crystal	space group	system	functional	remark	result	experimental value
GaAs	P4/nmm	-	rVV10	-	DOS within ~0.2 eV of EF 0.280 states/eV per atom; Fermi velocity averaged over the Fermi surface 4.256 10⁵ m/s	-
RbCd4P2As	R-3m	-	BEEF-vdW	-	elastic tensor component C44 16.66 GPa; Poisson's ratio from the Hill-averaged bulk and shear moduli 0.266; longitudinal sound velocity vl (polycrystalline) 3.481 km/s; transverse elastic wave velocity in the polycrystal 1.964 km/s; θD from the mean sound velocity 215.9 K	-
alpha-GeTe	-	-0.5% biaxial strain in the (0001) plane	GGA-PBEsol	-	average volume per atom 26.0 Å^3/atom	unstrained GeTe (Fm-3m): volume = 27.16 Å³/atom (diffraction)
YPSe4	P-1	-	r2SCAN+rVV10	doubtful: it includes the strain energy of another functional's geometry	formation energy -0.99 eV per atom	-
Hf4C3N	P4/mmm	-	HSE	-	calculated band gap 0.00 eV	-
Ba2CaTa2O8	R-3m	-	HSE	-	calculated band gap 5.76 eV	-
FrCsAgGaCl6	F-43m	-	PET-MAD-S 1.6 (machine-learned potential)	without LO-TO splitting	highest Γ-point phonon frequency 272 cm-1	-
Mg2PbGeAs4	I-4	-	BLYP	-	average volume per atom 29.7 Å^3/atom	-